compound & space group & system & measured & method & remark & result \\
\hline
beta′-MoO$_3$ & P2$_1$/c & -0.5% (001) biaxial strain & unstrained MoO3 (P21/c): volume = 13.18 Å³/atom (diffraction) & MACE-MPA-0 (machine-learned potential) & doubtful & volume per atom 14.6 Å3/atom \\
ordered AlAs$_{0.5}$Sb$_{0.5}$ & P$\bar{4}$m2 & - & - & LDA & - & formation enthalpy -0.27 eV/atom \\